At the HSE06 with spin-orbit coupling level, PbC2NH8I2Br (P1) shows a relative weight of the Rashba component in the HSE06 valence-band-edge spin texture of 63 %. At the r²SCAN+rVV10 level, Ti(SeO3)2 (P21/c) shows a modulus of rigidity (G) of 33 GPa and a modulus of elasticity in tension of 72 GPa. According to r²SCAN, from the elastic constants, chalcopyrite Ga0.5Al0.5P has a longitudinal sound velocity vl (polycrystalline average) of 7.08 km s⁻¹, a shear-wave speed in the polycrystal of 4.11 km s⁻¹ and a θD from the elastic constants Cij of 493 K. According to r²SCAN, from the optical spectrum, CdHf3N16Sc8Zr4 (R3m, No. 160) has a free-carrier plasma energy of 4.54 eV. At the a calculation of effective masses (r²SCAN on HSE06's structure, without spin-orbit coupling) level, Ge2N2O (Cmc21, No. 36) shows an energy of the lowest opposite-spin conduction state above the conduction band minimum of 0.00 eV, an interband spacing to the next-higher band at the electron band edge of 2.13 eV, a minimum energy spacing between the highest and second-highest valence bands near the band edge of 0.00 eV, a hole effective mass in the lightest direction of 1.57 m_e, a highest hole effective mass in any crystal direction of 14.29 m_e and a depth of the highest opposite-spin valence state below the valence band maximum of 0.00 eV. At the r²SCANh level, As2Ga2GeSe2Si2 (C2, No. 5) shows a magnetic moment per atom of 0.00 μ_B/atom. According to HSE06 hybrid DFT, KLi2P9 (P1, No. 1) has a theoretical smallest valence-to-conduction band separation at the same k-point of 2.53 eV, a crystallographic density Dx of 1.82 g/cc and an E_compound − E_competing phases of 45 meV atom⁻¹. According to r²SCAN with independent particles and HSE06's gap, at long wavelengths, Be2H11Si6 (P-1, No. 2) has a zero-frequency birefringence at the independent-particle level of 0.426 and a long-wavelength refractive index (IPA) of 1.99. At the r²SCAN+U level, Ba3O6W (C2/c, No. 15) shows a theoretical smallest valence-to-conduction band separation at the same k-point of 3.51 eV. According to r2SCAN meta-GGA, Cu3Se2Te (Imm2, No. 44) has a modulus of rigidity (G) of 10 GPa and a modulus of elasticity in tension of 30 GPa. According to r2SCAN meta-GGA, Ca2Nb2O7 (Cc) has a crystallographic density Dx of 4.41 g/cc, an E_compound − E_competing phases of 38 meV atom⁻¹ and a cohesive energy per atom of 6.52 eV per atom. Experiment gives Ca2Nb2O7 (P21) a density of 4.39 g/cm³. According to r2SCAN meta-GGA, AsCaO6P (P-6c2, No. 188) has a magnetic moment per atom of 0.00 μ_B/atom. According to r²SCAN+rVV10, the (0001) surface of AlAs2GaSi2 (P3m1, No. 156) (remark: may be polar) has a γ_surf of 1.43 J m-2. At the r²SCAN+rVV10 level, Cs5P2SbSn (Pnma, No. 62) shows a magnetic moment per atom of 0.00 μ_B/atom. According to r2SCAN meta-GGA, the (211) surface of LiN2V (I-42d, No. 122) (remark: may be polar) has a γ_surf of 1.80 J m-2. According to r2SCAN meta-GGA, 3R-CuLaO2 (temperature: 300) has a lattice thermal conductivity κL in the c direction at room temperature from the phonon BTE with the r2SCAN functional of 20.28 W/m-K. According to G0W0@r²SCAN (with r²SCAN's spin-orbit coupling added), BeMg2Se2Te (P3m1, No. 156) has a theoretical lowest direct energy gap at the G0W0 level including spin–orbit interaction of 3.66 eV and a theoretical ΔEg (direct minus fundamental, SOC-corrected G0W0) of 0.00 eV. At the optB88-vdW level, InSb7Sn4 (P-3m1, No. 164) shows a crystallographic density Dx of 6.50 g/cc, an E_compound − E_competing phases of 25 meV atom⁻¹ and a DOS at EF of 0.41 per eV per atom. According to r²SCAN+U, crednerite (CuMnO2) has a heat of formation of -1.50 eV per atom. At the r2SCAN meta-GGA level, Al2O4RbTl (R3, No. 146) shows a magnetic moment per atom of 0.00 μ_B/atom. At the r²SCAN+rVV10 level, the (100) surface of BrOP (P212121, No. 19) shows an E_vac − E_VBM of 6.68 eV. At the HSE06 hybrid DFT level, LaN2O4SrTaTi (P21, No. 4) shows a magnetic moment per atom of 0.00 μ_B/atom. According to HSE06 hybrid DFT, cubic BaO3Sn (Pm-3m, No. 221) (temperature: 300, grain: 20) has a HSE06 lattice thermal conductivity κ_lat in the c direction at room temperature from the phonon Boltzmann equation of 8.19 W/m-K. Measurements on it find a thermal conductivity of 9.7 W/(m K) (polycrystal, 95% dense, 295 K, from thermal diffusivity and heat capacity). At the Meep, on r²SCAN level, AlCo2Si2 (P3m1, No. 156) shows a dense-line contrast of the mask of 95.1 % and a mask-induced best-focus difference between two pitches of 5.3 nm.